Cd7HgS8 (space group P3m1)
functional: Stillinger-Weber (force field)
volume: 24.9 A^3/atom

BaGa3In (space group Fmm2, no. 42)
functional: DFT-HSE06
D(E) averaged from about 0.4 eV below to about 0.4 eV above E_F: 0.248 states/eV per atom

ZrAgAu (space group I4mm, no. 107), in the TiAgAu lattice
functional: PET-OMat-S (machine-learned potential)
remark: without LO-TO splitting
maximum zone-center phonon frequency (no LO-TO splitting): 226 cm-1

In5AsSb4 (space group R3m), on the lattice of Ga5AsSb4
functional: DFT-HSE06
theoretical E_g: 0.36 eV

Ta4TiCN4 (space group P3m1, no. 156)
functional: DFT-PBEsol
D(E) averaged from about 0.2 eV below to about 0.2 eV above E_F: 0.382 states/eV per atom
spin polarisation near the Fermi level: 4.33 %
Voigt–Reuss–Hill shear modulus: 202.1 GPa
E_Hill: 502.9 GPa
elastic stiffness c11: 613.8 GPa
elastic stiffness c12: 196.0 GPa

KPdO6Br (space group P312, no. 149)
functional: r2SCAN+D3(BJ)-ATM
lowest Γ-point phonon frequency excluding acoustic modes (imaginary reported as negative): 110.3 cm-1
mean electronic dielectric constant ε_∞: 4.563
static refractive index n(0) averaged over directions: 2.136

C2H6Zn (space group P21/c, no. 14), P = 0.5 GPa
functional: r2SCAN+D3(BJ)
remark: without LO-TO splitting
maximum zone-center phonon frequency (no LO-TO splitting): 3115 cm-1

GeIBr2 (space group C2/m, no. 12)
functional: r2SCAN+D3(BJ)
lowest Γ-point phonon frequency excluding acoustic modes (imaginary reported as negative): 19.18 cm-1

Pb2HfTiO6 (space group Imm2, no. 44)
functional: DFT-HSE06
theoretical E_g: 2.97 eV

InSe (space group C2/m, no. 12), +0.75% (100) biaxial strain
functional: rVV10
remark: doubtful: it relaxed to a cell whose proportions differ from the given one's by over 8%
theoretical E_g: 0.66 eV
expt.: unstrained InSe (layered bulk crystal, polytype not specified, R3m): band gap 1.35 eV (optical transmission)

Zr2As2O (space group C2/m, no. 12)
functional: DFT-HSE06
D(E) averaged from about 0.2 eV below to about 0.2 eV above E_F: 0.123 states/eV per atom

La3ScS (space group Pm-3m, no. 221)
functional: SCAN
volume: 34.4 A^3/atom